First-principles data

## CsPbGaCl6 in P312
r2SCAN+SOC results
volume: 35 Å³/atom

## Nb₃Ru₂Mo₄ in P-3m1
MACE-MPA-0 (machine-learned potential) results
volume: 16 Å³/atom

## FrPb₂F₅ in I4/mmm
MS0 results
volume: 20 Å³/atom

## Cd₂GeO₄ in C2/m
DFT (PBEsol) results
volume: 12 Å³/atom
experiment: Cd2GeO4 (Pnma): volume 13.54 Å³/atom (diffraction)